Simulation summary

compound; symmetry; system; functional; volume [Å³/atom]; experiment
ZnTe; F-43m; -; Stillinger-Weber (force field); 28.4; volume = 28.22 Å³/atom (diffraction)
intermetallic Zr3Sc3Rh4In6; Amm2; pressure: 4 GPa; PET-OMat-S (machine-learned potential); 19.5; -
TiMoInC (titanium molybdenum indium carbide); P6_3mc; -; HISS; 14.3; -
intermetallic WAu3; Pmmn; +1.5% uniaxial deformation along [010]; DFT-PBEsol; 16.6; -
Cd3STe2; Imm2; -; PET-OMat-S (machine-learned potential); 32.6; -
Ag2PbGeO4; I222; pressure: 8 GPa; DFT-HSE06; 13.8; -
intermetallic MnCo3Ga2; P-3m1; +2.4% uniaxial deformation along [1-100]; MACE-MPA-0 (machine-learned potential); 12.0; -
CsAlS2; C2/c; -1.5% uniaxial strain along [010]; DFT-HSE06; 31.7; -